When CeTe3 (space group Cmcm) is calculated with RPBE (remark: it relaxed far from the starting structure), the a is 4.444 Å, the cell length b is 30.458 Å and the c-axis length is 4.489 Å. When it is measured, b = 26.02 Å (single crystal, X-ray diffraction, on the paper's own axes).

We ran PBE on alpha-lithium oxide and found that its a is 4.626 Å. Experiment gives it a = 4.61 Å (300 K, neutron diffraction).

We ran r²SCAN+D3 on HgCdSBr (space group Cmmm) and found that its a is 9.576 Å, its cell length b is 16.483 Å and its c-axis length is 5.461 Å.

We ran BLYP on iridium(III) sulfide (space group No. 60) and found that its a is 8.717 Å, its cell length b is 6.175 Å and its c-axis length is 6.320 Å.